Calculated properties

Task: estimate the PBE0@PBE result for CsRbMg2Cl6 (space group P-6m2) (-3% biaxial strain in the (0001) plane).
Answer: calculated band gap 7.23 eV

Q: What does PET-OMat-S (machine-learned potential) give for cubic gallium antimonide?
A: The shear modulus (Hill average) is 30.32 GPa, the Young's modulus (Hill average) is 74.48 GPa, the elastic constant C11 is 74.48 GPa, the elastic constant C12 is 31.29 GPa, the elastic constant C44 is 38.05 GPa and the Poisson's ratio (Hill average) is 0.228.
Experiment gives it a shear modulus of 34 GPa (polycrystal, 298 K), a Young's modulus of 85 GPa (polycrystal, 298 K), a C11 of 88.4 GPa (cubic, single crystal), a C12 of 40.23 GPa (cubic), a C44 of 43.2 GPa (cubic) and a Poisson's ratio of 0.248 (isotropic average of measured elastic constants).

Q: What does HSE06@PBE give for an atomically thin sheet of SnSSe (remark: doubtful)?
A: The electron affinity is 4.82 eV.

Q: What does DFT-LDA give for B1 titanium carbide?
A: The volume is 9.7 Å³ per atom.
Measurements on TiC (Fm-3m) find a volume of 10.13 Å³/atom (diffraction).

Q: What does SevenNet-l3i5 (machine-learned potential) give for WGeSi (space group Cm) (-1.2% uniaxial strain along [100])?
A: The energy relative to the unstrained cell is 1.793 meV/atom and the uniaxial stress, positive in tension is -3.356 GPa.

Q: What does DFT-LDA give for wurtzite GaAs (space group P63mc)?
A: The lattice constant a is 3.969 Å, the lattice constant c is 6.544 Å, the density is 5.382 g/cm³, the mean distance to the nearest neighbour is 2.435 Å, the shortest distance from As to its first shell of neighbours is 2.435 Å and the longest distance from As to its first shell of neighbours is 2.447 Å.
Measurements on it find a = 3.989, c = 6.564 Å (powder). Measurements on GaAs (cubic, F-43m) find a density of 5.3 g/cm³ (single crystal).

Q: What does r2SCAN meta-GGA give for orthorhombic TaNb2C3 (tantalum niobium carbide) (space group Immm, orthorhombic) (uniaxial strain ε = -1.5% along [001])?
A: The lattice constant a is 3.182 Å, the lattice constant b is 4.485 Å, the lattice constant c is 9.356 Å, the density is 10.02 g/cm³, the mean distance to the nearest neighbour is 2.224 Å and the shortest distance from Ta to its first shell of neighbours is 2.212 Å.

Q: What does GGA-PBEsol give for CdZnS2 (space group P3m1) (-1% biaxial strain in the (11-20) plane)?
A: The lowest optical phonon at the zone centre (negative if imaginary) is 53.86 cm⁻¹.

Task: estimate the HSE06@PBE result for orthorhombic ZrBaGe2O7 (space group Imma, orthorhombic).
Answer: calculated band gap 3.89 eV

Task: estimate the PET-OMat-S (machine-learned potential) result for hexagonal Hf-Zr compound HfZr (space group P-6m2, hexagonal) (under biaxial strain of +3% in the (0001) plane, other dimensions fixed).
Answer: energy relative to the unstrained cell 27.67 meV/atom and mean in-plane stress, positive in tension 6.144 GPa

Task: estimate the GGA-PBE result for an atomically thin sheet of Hf2VSe6 (hafnium vanadium selenide).
Answer: density of states within about 0.2 eV of the Fermi level 0.526 states/eV per atom, spin polarisation near the Fermi level 82.88 % and largest spin moment on one atom 1.218 μB

Q: What does GGA-PBE give for NaAg2SbS4 (space group I-42m) (at 6 GPa)?
A: The volume is 20.9 Å³ per atom.